Simulation summary

sodium silver manganese telluride (NaAgMnTe2) (P3m1) by HSE => total spin moment per cell 30 μ_B, largest single-site spin moment (m_max) 4.647 μ_B
Cd3S2Te (Cm), substitutional Mn on the Cd site (next to 3 S and 1 Te), 1-in-15 replacement by GGA-PBEsol => total spin moment per cell 5 μ_B, largest single-site spin moment (m_max) 4.128 μ_B
HfPt6Cu (P4/mmm), Mn substituting for Cu, 1 in 4 by HSE => substitution energy -1.73 eV
Pt4ZrHfSc2La2 (C222) by GGA-PBEsol => DOS within ~0.4 eV of EF 0.821 states/eV per atom, arithmetic mean of the Voigt and Reuss shear moduli 29.21 GPa, E_VRH 80.84 GPa, Γ-point frequency of the computational cell's topmost phonon branch 276.9 1/cm, alloy formation enthalpy from the I-4m2 parent compounds LaScHfPt2 and LaScZrPt2 -0.473 meV atom⁻¹, Poisson's ratio (Voigt–Reuss–Hill average) 0.384
cesium lithium copper bromide (CsLiCu2Br4) (I222), (100)-oriented surface, film thickness 9.8 Å by HSE => mean NN distance 2.456 Å, film thickness t from the outermost nuclear positions 10.27 Å, shortest nearest-neighbor distance 2.228 Å
(001) C54 titanium digermanide surface (Fddd), film thickness 4.4 Å by GGA-PBEsol => electron work function 3.87 eV
CaYS2 (P4/mmm) by r²SCAN => DOS within ~0.2 eV of EF 0.278 states/eV per atom, mean carrier speed at the Fermi energy 8.148 10⁵ m/s
lanthanum copper phosphide (LaCu2P2) (I4/mmm), (100)-oriented surface, film thickness 11.6 Å by HSE => DOS within ~0.2 eV of EF 0.195 states/eV per atom
titanium indium carbide (Ti4In2C) (I41/amd), (001)-oriented surface, film thickness 19.1 Å by BLYP (remark: doubtful: it includes the strain energy of another functional's geometry) => surface energy 0.67 J/m²
Ti4AgZn intermetallic (P4/mmm), (110)-oriented surface, film thickness 6.2 Å by HSE (remark: doubtful: it includes the strain energy of another functional's geometry) => surface energy 2.17 J/m²
scandium ruthenium phosphide (ScRu6P4) (P-6m2), neutral antisite Ru on the P sublattice (6-fold site), periodic cell with 33 atoms by GGA-PBEsol => DOS within ~0.4 eV of EF 0.482 states/eV per atom
In3Ga3SeTe5 (Cm), Pb substituting for Ga (site 2 of 3), 1 in 9 by r2SCAN+D3(BJ) => cell length a 18.15 Å, lattice parameter b 4.169 Å, c 10.70 Å, average distance from the dopant site to its 4 nearest neighbors 2.931 Å, volumetric strain based on volume per atom 1.381 %
trigonal Se (P3121), Mo substituting for Se, 3.7% Mo by BEEF-vdW (remark: doubtful: the moment doesn't fit the electron count, so bands are partly filled on this k-mesh) => total spin moment per cell 1 μ_B, largest single-site spin moment (m_max) 1.031 μ_B
Ta4WRu3 intermetallic (I4/mmm) by r²SCAN => cell length a 4.491 Å, c 12.66 Å
(100) AlInBP3 surface (Pmn21), film thickness 11.1 Å by r²SCAN => theoretical energy band gap 1.27 eV
Mn3Sn intermetallic (P63/mmc), substitutional Y on the Sn site, 1-in-6 replacement by HSEsol => DOS within ~0.4 eV of EF 0.463 states/eV per atom, electron spin polarization in an energy window around EF -50.48 %, total spin moment per cell 74.55 μ_B, largest single-site spin moment (m_max) 4.311 μ_B
Ti2Ag3 (P4/nmm), (100) surface, 6.7 Å film by r²SCAN => mean NN distance 2.750 Å, film thickness t from the outermost nuclear positions 5.234 Å, shortest nearest-neighbor distance 2.676 Å
WAl5 intermetallic (P6322) by rev-vdW-DF2 => DOS within ~0.4 eV of EF 0.190 states/eV per atom
calcium chromium nitride (Ca3CrN3) (Cmcm) by r²SCAN => cell length a 8.429 Å, lattice parameter b 10.21 Å, c 5.019 Å; vs experimental value: a = 8.503, b = 10.284, c = 5.032 Å (diffraction, on the paper's own axes)
yttrium cobalt germanide (YCoGe2) (Cmcm) by GGA-PBEsol => heat of formation -0.72 eV atom⁻¹
Ba4Ag2Ga intermetallic (R-3m), neutral Ga vacancy defect, periodic cell with 28 atoms by OFR2 => DOS within ~0.4 eV of EF 0.842 states/eV per atom
ScPt3Ga3 intermetallic (R-3) by HISS => DOS within ~0.4 eV of EF 0.213 states/eV per atom
GaInAl2TeSeS2 (Pm) by HSE => directionally averaged hole effective mass (harmonic mean) 0.741 m₀
titanium indium nitride (Ti3InN) (C2/m), (010)-oriented surface, film thickness 4.1 Å by r²SCAN => electron work function 3.69 eV
β-LiPb (Pm-3m) by GGA-PBEsol => DOS within ~0.4 eV of EF 0.328 states/eV per atom
D03 GaFe3, substitutional Ca on the Fe site (next to 4 Fe and 4 Ga), 1-in-24 replacement by r²SCAN (remark: doubtful) => total spin moment per cell 59.45 μ_B
K2Ca2SbBi (P4mm), neutral K vacancy defect (next to 1 Sb), supercell size: 24 atoms, reference: pure elements by DFT-LDA (remark: doubtful: it includes the strain energy of another functional's geometry) => defect formation energy 2.31 eV
Hf2MnRh intermetallic (P4/mmm), (110)-oriented surface, film thickness 4.5 Å by optB88-vdW => total magnetic moment per atom 0.45 Bohr magnetons per atom
hafnium cobalt nitride (Hf2CoN2) (I4/mmm), (001)-oriented surface, film thickness 17.4 Å by GGA-PBEsol => electron work function 2.86 eV
In7NP6 (Imm2), neutral antisite P on the In sublattice (site 4 of 4), supercell size: 28 atoms, reference: pure elements by MACE-MPA-0+D3(BJ) (machine-learned potential) => defect formation energy 1.29 eV
FeSi-type ruthenium monosilicide, substitutional Pd on the Si site, 12.5% Pd doping by HSE => theoretical electronic gap between occupied and empty levels 0.059 eV
HfZr4Zn intermetallic (P4/mmm), (110)-oriented surface, film thickness 6.6 Å by GGA-PBEsol => DOS within ~0.2 eV of EF 1.413 states/eV per atom